Calculated properties

Compound; Space group; System; Method; Remark; Result; observed
AlAsBiP; Pmm2; -; RPBE; -; Fermi velocity averaged over the Fermi surface 5.264 10⁵ m/s; -
B2NP; -; isolated sheet, -3% in-plane biaxial strain; AM05; -; valence band maximum below the vacuum level 4.49 eV; -
Si3C5; P-43m; -2.25% biaxial strain in the (001) plane, other dimensions held; Tersoff (force field); -; "elastic strain energy 216.7 meV atom⁻¹; ⟨σ∥⟩ (tension positive) -151.0 GPa"; -
Pd2Sb2Y; P4/nmm; -; PBEsol; doubtful: it includes the strain energy of another functional's geometry; heat of formation -0.75 eV per atom; -
AsCrP; C2/m; strained +1.5% in shear between [010] and [001]; SevenNet-l3i5 (machine-learned potential); -; "elastic strain energy 0.551 meV atom⁻¹; shearing stress (τ) 0.837 GPa"; -
Al2O6SrZr; P4/mmm; -; PBEsol; -; average electron effective mass 0.60 m0; -
ordered NbS1.5Se0.5; R3m; -; PBE+D3(BJ); -; atomic volume 19.1 A^3/atom; -
MnFeCoNi; Pmm2; +0.8% biaxial strain in the (001) plane; PBEsol; -; "unit cell dimension a 2.456 Å; cell parameter along the b axis 3.502 Å; cell parameter along the c axis 4.866 Å; mass per unit volume 9.062 g/cm3; average nearest-neighbor distance ⟨dNN⟩ 2.387 Å; shortest center-to-vertex distance in the Co coordination polyhedron 2.399 Å"; -
defect chalcopyrite mercury gallium selenide; -; -0.75% uniaxial strain parallel to [001]; CHGNet 0.3.0+D3(BJ) (machine-learned potential); -; atomic volume 25.4 A^3/atom; -
PbSe; Cmcm; -1.2% uniaxial strain along [100]; GFN1-xTB (tight binding); doubtful: it relaxed to a cell whose proportions differ from the given one's by over 8%; atomic volume 25.9 A^3/atom; unstrained PbSe (Fm-3m): volume 28.45 Å³/atom (120 K, diffraction)
LaPt5; P6/mmm; -1.6% uniaxial strain parallel to [1-100]; optB88-vdW; -; "elastic strain energy 2.863 meV atom⁻¹; stress along the uniaxial loading direction (positive for tension) -3.078 GPa"; -
Fe2MnNi; P2/m; -; MACE-MPA-0 (machine-learned potential); not the ground state; lowest optical phonon frequency at Γ (imaginary shown as negative) 117.2 1/cm; -
C2TaTi; P4/mmm; -; WC; -; atomic volume 10.5 A^3/atom; -
GeO6Si2; C222; pressure: 6 GPa; MACE-MPA-0 (machine-learned potential); -; atomic volume 14.1 A^3/atom; -
WMoTe4; P-3m1; +0.8% biaxial strain in the (0001) plane; rev-vdW-DF2; -; atomic volume 25.7 A^3/atom; -
ordered TiSi0.5Ge1.5; C2; +0.5% uniaxial strain parallel to [001]; SCAN; -; mean density of states in a window of roughly ±0.2 eV centred on EF 0.346 states/eV per atom; -
GaO6SiTa; P42nm; pressure: 7.5 GPa; TPSS; -; hole effective mass (harmonic mean over directions) 1.631 m0; -
Br3CsCu2; Cmcm; under biaxial strain of -3.6% in the (001) plane; PBE; -; atomic volume 31.2 A^3/atom; unstrained Br3CsCu2 (Cmcm): volume 29.52 Å³/atom (diffraction)
Br6PbTi; P312; -; r2SCAN+D3(BJ); -; "mass per unit volume 4.594 g/cm3; average nearest-neighbor distance ⟨dNN⟩ 2.580 Å; unit cell dimension a 7.034 Å; cell parameter along the c axis 6.196 Å; mean bond length between the Ti site and its 6 nearest neighbours 2.524 Å"; -
HfPt; Pm-3m; on the lattice of HfRu; PBEsol; -; "mean density of states in a window of roughly ±0.2 eV centred on EF 0.772 states/eV per atom; Fermi velocity averaged over the Fermi surface 6.537 10⁵ m/s; Voigt–Reuss–Hill shear modulus 36.57 GPa; Hill-averaged Young's modulus 105.0 GPa; C11 290.8 GPa; C12 266.6 GPa"; -
AsBaFe2P; I4mm; +2.4% uniaxial strain parallel to [110]; PET-OMat-S (machine-learned potential); -; atomic volume 19.4 A^3/atom; -
Al2AsSb; Pmn21; -4.5% uniaxial strain along [010]; PBEsol; -; atomic volume 25.3 A^3/atom; -
μ-Co7Nb6; R-3m; biaxially strained by +3% in the (0001) plane, cell otherwise fixed; PBEsol; doubtful; elastic strain energy 35.19 meV atom⁻¹; -
O3-type sodium chromite; -; -2% uniaxial strain parallel to [1-100]; PBE; not the ground state; magnetic moment 0.75 μB/atom; -
PtSe8Sn3; P-3m1; under biaxial strain of -1% in the (0001) plane; rev-vdW-DF2; -; ε⊥ (normal to the (0001) plane) 1.367 %; -
Ge4HfSi4Ti2Zr; C222; -1.5% uniaxial strain parallel to [010]; r2SCAN; -; atomic volume 15.9 A^3/atom; -
Co7Si4; P-6m2; moments aligned ferromagnetically; r2SCAN; -; "spin polarization near the Fermi level -47.40 %; max. atomic spin moment ms 1.588 μB"; -
L10 iron palladium; P4/mmm; -; PBEsol; without LO-TO splitting; highest-frequency Γ mode without LO–TO splitting 250 1/cm; -
TaVSe5; Pm; -1% biaxial strain in the (001) plane; PBE+D3(BJ); doubtful: the gap is so narrow that the bands may be inverted; hole effective mass (harmonic mean over directions) 1.346 m0; -
Pt2Si; P-62m; +1.2% uniaxial strain along [0001]; PBE; -; calculated E_gap 0.00 eV; -
HgMg2O4Zn; P4mm; strained +3.6% in shear between [110] and [001]; LDA; doubtful; mean density of states in a window of roughly ±0.2 eV centred on EF 0.037 states/eV per atom; -
Co2RhRu; P4/mmm; -; PBE; -; atomic volume 12.3 A^3/atom; -